Simulation summary

- NaBa3BiO6 (R-3c, No. 167), uniaxially strained by +1% along [1-100]: MACE-MPA-0 (machine-learned potential) volume 18.2 Å³/atom
- YSi2 (P6/mmm), +1% biaxial strain in the (0001) plane: PBEsol volume 18.8 Å³/atom [measured: unstrained YSi2 (P6/mmm): volume = 17.53 Å³/atom (diffraction)]